With HSE06 hybrid DFT, we obtain for AgAlTe2 (space group Pmn21) (ε_biax = +0.8% in the (100) plane) a cell volume per atom of 31.4 Å³ per atom. Experimentally, unstrained AgAlTe2 (I-42d) has a volume of 29.31 Å³/atom (diffraction).
Calculations on LuSiS (space group P4/nmm) with SG4 yield a cell volume per atom of 18.2 Å³ per atom.
Calculations on Y2CuAg (space group Amm2) with SOGGA yield a cell volume per atom of 22.2 Å³ per atom.
With DFT (PBEsol), we obtain for delafossite CuAlO2 (space group R-3m) (ε_biax = +1.5% in the (10-10) plane) a cell volume per atom of 10.1 Å³ per atom. As measured, unstrained CuAlO2 (R-3m) has a volume of 10.04 Å³/atom (diffraction).